When Pd4AuIn in C2/m (+0.8% biaxial strain in the (001) plane) is calculated with r²SCAN, the distance from indium to the furthest atom in its first coordination sphere is 2.867 Å and the perpendicular strain ε⊥ along the (001) normal is -1.077 %.
When YSc2Pd3 in P4/mmm (+1.6% biaxial strain in the (001) plane) is calculated with PET-MAD-S 1.6 (machine-learned potential), the mean atomic volume is 19.4 A^3/atom.
We ran LDA on SnGe2SSe5 in Cm (remark: doubtful: it includes the strain energy of another functional's geometry) and found that its formation energy per atom is -0.22 eV/atom.
As measured, unstrained GeSe2 (P21/c) has a band gap of 2.5 eV (crystalline). We ran r²SCAN on germanium diselenide in Fdd2 (-2.4% biaxial strain in the (100) plane) and found that its calculated minimum direct band gap is 1.977 eV.
We ran GAM on Co3CuAl3 in R3m (+3% uniaxial strain along [0001]) and found that its DOS within ~0.2 eV of EF is 0.699 states/eV per atom, its spin polarization near EF is -54.98 % and its highest spin magnetic moment among all atomic sites is 1.901 Bohr magnetons.
When NbWCo4 in F-43m is calculated with revTPSS, the net magnetic moment μ is 0.87 μB/atom.
When Mg2Pb2ZnSe5 in Imm2 is calculated with PET-MAD-S 1.6 (machine-learned potential), the wavenumber of the lowest-lying optical phonon at the Brillouin zone centre (negative if imaginary) is -41.54 cm⁻¹.
We ran r²SCAN on SnZnGe2O6 in R3 (R3 order with 58% unlike pairs) and found that its ΔE relative to the R3 ordered structure (100% unlike pairs) is 1.059 meV per atom.
When HfPt2Al in Fm-3m is calculated with HSE06, the mean atomic volume is 16.6 A^3/atom.
We ran PET-OMat-S (machine-learned potential) on Cs3FeO4 in I4/mmm and found that its wavenumber of the lowest-lying optical phonon at the Brillouin zone centre (negative if imaginary) is -58.98 cm⁻¹.
When Ge5S2Se3 in I4/mmm is calculated with PBEsol, the formation energy per atom is -0.24 eV/atom.
We ran vdW-DF-cx on Ba2TcSe4 in I4/mmm (-1.2% biaxial strain in the (100) plane) and found that its DOS within ~0.2 eV of EF is 0.662 states/eV per atom.
We ran PBEsol on Sc6CoNi in Fmmm and found that its mean atomic volume is 19.4 A^3/atom.
We ran rVV10 on BiAs7S12 in Pm and found that its mean atomic volume is 23.2 A^3/atom.
In experiments on C2H10N2O5 (P21212), the volume is 8.30 Å³/atom (diffraction). We ran rVV10 on C2H10N2O5 in P2_12_12 and found that its mean atomic volume is 8.1 A^3/atom.
We ran MACE-MPA-0 (machine-learned potential) on Zr2Ni12Si7 in P-3 and found that its formation energy per atom is -0.66 eV/atom.
We ran HSE06 on Cs2Hg2Br2I3Cl in Pm (-0.8% uniaxial strain along [001]) (remark: doubtful: it relaxed to a cell whose proportions differ from the given one's by over 8%) and found that its electron effective mass is 0.53 m_e.
When NbS2 in Pa-3 is calculated with r2SCAN+rVV10, the DOS within ~0.4 eV of EF is 0.927 states/eV per atom.
We ran PET-MAD-S 1.6 (machine-learned potential) on magnesium hexafluorotitanate in P-31c (+1.5% uniaxial strain along [0001]) and found that its mean atomic volume is 12.2 A^3/atom.
We ran r²SCAN on HfTiFe3As2 in R3m and found that its optical transition energy (median) is 2.608 eV.
We ran LDA on ScCoC in P42/mmc (spins ferromagnetic) (remark: doubtful: it includes the strain energy of another functional's geometry) and found that its formation energy per atom is -0.40 eV/atom.
We ran HSE06 on LaCr2Si2 in I4/mmm (remark: not the ground state) and found that its calculated VBM–CBM gap is 0.00 eV.
In experiments on C32H22Br2O2 (P-1), the volume is 10.48 Å³/atom (153 K, diffraction). We ran rVV10 on C32H22Br2O2 in P-1 and found that its mean atomic volume is 10.1 A^3/atom.
When RbKSc2As2O in I4mm is calculated with r²SCAN, the mean atomic volume is 24.0 A^3/atom.
Experimentally, Ta (Im-3m) has a volume of 18.06 Å³/atom (diffraction). When tantalum in Im-3m is calculated with PBEsol, the mean atomic volume is 17.7 A^3/atom.
When LiGaSnSe4 in Ama2 is calculated with AK13, the mh* (harmonic average over directions) is 1.131 m_e.
We ran HSE06 on BaLaPt4 in F-43m and found that its calculated VBM–CBM gap is 0.00 eV.
We ran optB88-vdW on Sc3CuPt in P2/m and found that its DOS within ~0.2 eV of EF is 0.961 states/eV per atom.
We ran SOGGA on PtAg3 in I4/mmm and found that its mean atomic volume is 15.9 A^3/atom.
When Pd5PbGe in P4/mmm is calculated with HSE06 (remark: without LO-TO splitting), the ω_max(Γ) is 237 cm⁻¹.
We ran WC on Ru2NiCuAl2 in P4mm (at 5 GPa) and found that its DOS within ~0.4 eV of EF is 0.844 states/eV per atom.
When CsPo in Pbam is calculated with r²SCAN, the mean atomic volume is 48.6 A^3/atom.